DFT results

Calculations on MoSiC2 (space group No. 156) (uniaxially strained by +3% along [0001], zero transverse strain) with DFT-LDA yield an electronic density of states near the Fermi level (within about 0.2 eV) of 0.294 states/eV per atom, a Fermi-surface average of v_F of 3.764 10⁵ m/s, a strain energy E_s of 13.29 meV atom⁻¹ and a σ (uniaxial, tension positive) of 13.21 GPa.

Calculations on NbHfSr2O6 (space group No. 123) with r2SCAN meta-GGA yield an electronic density of states near the Fermi level (within about 0.2 eV) of 0.236 states/eV per atom.

With HSE06 hybrid DFT, we obtain for alpha-VNaO3 (biaxially strained by +0.5% in the (100) plane) a calculated minimum direct energy gap of 4.844 eV. When unstrained VNaO3 (C2/c) is measured, the band gap is 3.1 eV (powder, 295 K, diffuse reflectance).

With PET-MAD-S 1.6 (machine-learned potential), we obtain for Bi2SbS3 (space group No. 164) (external pressure of 1 GPa) a mean atomic volume of 23.8 Å3/atom.

With DFT (PBE), we obtain for HfSi7C8 (space group No. 156) a volumetric mass density of 4.386 g/cm^3, a mean nearest-neighbour distance of 1.914 angstrom, a unit cell dimension a of 3.143 angstrom, a length of lattice vector c of 20.86 angstrom and a mean distance d_avg of the 4 nearest atoms from the Hf site of 2.111 angstrom.

Calculations on AlInO3 (space group No. 194) (biaxially strained by +0.75% in the (0001) plane) with r2SCAN meta-GGA yield a mean atomic volume of 11.0 Å3/atom.

With MACE-MPA-0 (machine-learned potential), we obtain for ordered Sc0.5In0.5N (space group No. 25) (biaxially strained by +0.75% in the (001) plane) a strain energy E_s of 1.623 meV atom⁻¹ and an average of the two in-plane principal stresses (tension taken as positive) of 2.801 GPa.

With MACE-MPA-0 (machine-learned potential), we obtain for Ba2CaNb3O9 (space group Cmmm) an E_form of -2.87 eV atom⁻¹.

With r2SCAN meta-GGA, we obtain for CuAl2 (space group No. 164) (biaxially strained by +2% in the (0001) plane) (remark: without LO-TO splitting) a highest Γ-point phonon frequency of 349 cm⁻¹.

Calculations on spinel In2CdO4 with PET-MAD-S 1.6 (machine-learned potential) yield a Voigt–Reuss–Hill shear modulus of 43.44 GPa, a VRH Young's modulus of 118.5 GPa, a second-order elastic constant C11 of 179.5 GPa, a second-order elastic constant C12 of 127.2 GPa, a second-order elastic constant C44 of 61.04 GPa and a ν_H of 0.363.

Calculations on ordered Hf0.5Zr0.5N (space group No. 187) with DFT (PBE) yield a mean atomic volume of 11.9 Å3/atom.

Calculations on Hf2CaBaO6 (space group No. 25) with SevenNet-0 (machine-learned potential) yield an E_form of -3.36 eV atom⁻¹.

Calculations on Sr2HfTiO6 (space group I4/m) with SevenNet-0 (machine-learned potential) yield a minimum optical phonon frequency ω_min at the Γ point (imaginary modes negative) of -52.17 cm⁻¹.

Calculations on ZrSi3C2Ge2 (space group No. 156) with DFT (PBE) (remark: doubtful: it includes the strain energy of another functional's geometry) yield an E_form of 0.16 eV atom⁻¹.

With DFT (PBEsol), we obtain for SnSi2Ge3 (space group P3m1) (at 2 GPa) a unit cell dimension a of 4.008 angstrom, a length of lattice vector c of 9.872 angstrom, a volumetric mass density of 4.749 g/cm^3, a mean nearest-neighbour distance of 2.410 angstrom, a shortest Ge nearest-neighbour distance of 2.361 angstrom and a distance from germanium to the furthest atom in its first coordination sphere of 2.613 angstrom.

With DFT (PBE), we obtain for Ni3Ru3Sc2C2 (space group No. 115) a calculated E_gap of 0.00 eV.

Calculations on VZrSe4 (space group No. 123) with PET-OMat-S (machine-learned potential) yield a mean atomic volume of 22.1 Å3/atom.

Calculations on Hg2CuAuSi2 (space group No. 22) with MACE-MPA-0 (machine-learned potential) yield an E_form of 0.32 eV atom⁻¹.

Calculations on ScAlN2 (space group P-6m2) with B3LYP yield a calculated minimum direct energy gap of 3.661 eV.

With DFT (PBE), we obtain for SnSb7 (space group No. 160) (+0.5% axial strain in the [11-20] direction) a calculated E_gap of 0.00 eV.

With DFT (PBEsol), we obtain for RuSi2 (space group Fm-3m) an electronic density of states near the Fermi level (within about 0.2 eV) of 0.733 states/eV per atom and a Fermi-surface average of v_F of 5.725 10⁵ m/s.

Calculations on Rb3Ca2Cl7 (space group I4/mmm) (-1% biaxial strain in the (110) plane) with DFT (PBEsol) yield a m_h* (harmonic average over directions) of 2.084 m_e, a strain energy E_s of 0.853 meV atom⁻¹ and an average of the two in-plane principal stresses (tension taken as positive) of -0.364 GPa.

Calculations on SiGe (space group P3m1) with DFT-LDA yield a mean atomic volume of 20.8 Å3/atom.

With DFT (PBEsol), we obtain for Nb2TiWO8 (space group No. 6) (-1% axial strain in the [001] direction) a distance from tungsten to the furthest atom in its first coordination sphere of 2.046 angstrom and an average strain perpendicular to the loading direction of 0.409 %.